Sn5Si2C3 (Cm), on the lattice of Ge5Si2C3 by GGA-PBEsol (remark: doubtful) -> N(E) within ~0.2 eV of E_F 0.321 states/eV per atom
rock-salt CsF (Fm-3m), at 1 GPa by WC -> computed minimum direct band gap 5.703 eV
Pd3Co2Si10 (I4/mmm), -0.8% biaxial strain in the (001) plane by AM05 -> N(E) within ~0.4 eV of E_F 0.270 states/eV per atom
epsilon-Ti2N (P42/mnm), at 4 GPa by r²SCAN -> cell volume per atom 12.1 Å³ per atom [experimental value: Ti2N (P42/mnm) at ambient pressure: volume 12.37 Å³/atom (diffraction)]
AlNO4 (P3121) by HSE06@PBE -> computed minimum direct band gap 7.620 eV
TiZrHf2N4 (P2/m), +2% biaxial strain in the (100) plane, other dimensions held by GGA-PBEsol -> average nearest-neighbor distance 2.242 Å, minimum first-shell coordination distance d_min of Zr 2.282 Å, longest Zr bond length in the first coordination shell 2.282 Å
In2GaAlO6 (P-6m2), +2% biaxial strain in the (11-20) plane by HSE06@PBE -> computed minimum direct band gap 3.551 eV
MgCaAsI (Pmm2) by WC (remark: without LO-TO splitting) -> highest Γ-point phonon frequency 343 1/cm
In2PBi (R3m), -1.6% uniaxial strain along [11-20] by vdW-DF -> cell volume per atom 35.0 Å³ per atom
TaHgSeS2, freestanding sheet by HSE06@PBE -> conduction band minimum below the vacuum level 4.19 eV
CoMo2 (Fm-3m), at 2.5 GPa by GGA-PBE (remark: not the ground state; doubtful) -> net spin moment 0.08 Bohr magnetons per atom
ZnSCl (P21/m), on the lattice of HgSCl by DFT-LDA -> computed E_g 0.00 eV
YScTa2O8 (P2) by PBEsol0 -> computed E_g 6.49 eV
AlIn2P2Sb (I-4m2), +1.5% biaxial strain in the (001) plane by DFT-LDA (remark: without LO-TO splitting) -> highest Γ-point phonon frequency 380 1/cm
Re3MoO12 (Im-3m) by DFT-LDA (remark: doubtful) -> N(E) within ~0.4 eV of E_F 0.188 states/eV per atom
cubic Rh2CuO4 by DFT-LDA -> largest single-site spin moment (m_max) 0.064 μB [experimental value: Rh2CuO4 (tetragonally distorted spinel, I41/amd): ordered moment 0.56 μB (powder, for Cu, 4 K, neutron scattering)]
Sc2YN3 (Cmcm) by r²SCAN (remark: doubtful) -> orientationally averaged electronic relative permittivity ε_r,∞ 6.719
As2Sb2SeS3Te2, sheet by r²SCAN (remark: doubtful) -> conduction band minimum below the vacuum level 4.97 eV
Co2WSi (Fm-3m) by vdW-DF-cx -> cell volume per atom 11.9 Å³ per atom
Bi2Sb4SeTe8 (Cm) by r2SCAN+rVV10 (remark: doubtful: it includes the strain energy of another functional's geometry) -> enthalpy of formation -0.19 eV atom⁻¹
K3Li3PAs (R3m) by PET-MAD-S 1.6 (machine-learned potential) -> enthalpy of formation -0.58 eV atom⁻¹
ordered Ga0.5Al0.5P (P3m1) by PET-OMAD-S (machine-learned potential) -> B_0 80 GPa
Ru2NiAg (R-3m) by PET-OMat-S (machine-learned potential) -> enthalpy of formation 0.36 eV atom⁻¹
Ti2LaKO6 (P4/mmm), -2% biaxial strain in the (001) plane by DFT-LDA -> conduction-band effective mass 0.56 m0
BeK4PAs (R3m) by GGA-PBE -> cell parameter a 5.663 Å, cell parameter along the c axis 25.67 Å, volumetric mass density 1.896 g/cc, average nearest-neighbor distance 2.786 Å, minimum first-shell coordination distance d_min of Be 1.990 Å, longest Be bond length in the first coordination shell 2.096 Å
Zr3PbO4F6 (Fm-3m), at 12 GPa by GGA-PBEsol -> conduction-band effective mass 0.99 m0
In2Ni (Fm-3m) by DFT-LDA -> lowest ω_opt(Γ) (< 0 if imaginary) 146.2 1/cm
Ti2Ag (I4/mmm) by r²SCAN -> N(E) within ~0.2 eV of E_F 0.628 states/eV per atom, mean Fermi velocity ⟨v_F⟩ 3.485 10⁵ m/s
Cu2SnZnO4 (I4mm) by GGA-PBE -> N(E) within ~0.2 eV of E_F 0.331 states/eV per atom
Hg2Pt (P4/mmm), +1.5% uniaxial strain along [110] by r²SCAN (remark: without LO-TO splitting) -> highest Γ-point phonon frequency 159 1/cm
TlYBr4 (Cmmm), +0.75% uniaxial strain along [001] by PET-OMAD-S (machine-learned potential) -> energy relative to the unstrained structure 0.164 meV/atom, uniaxial stress σ (positive in tension) 0.184 GPa
diamond-cubic Ge (Fd-3m) by GGA-PBE -> N(E) within ~0.2 eV of E_F 0.026 states/eV per atom, Voigt–Reuss–Hill shear modulus 44.86 GPa, aggregate Young's modulus Y (VRH) 107.5 GPa, C11 103.9 GPa, C12 37.06 GPa, C44 54.65 GPa [experimental value: shear modulus 54.6 GPa, Young's modulus 130 GPa, C11 126 GPa (diamond, 300 K), C12 48.26 GPa (diamond, single crystal, 298 K, adiabatic), C44 66.8 GPa (single crystal, 293 K, high purity)]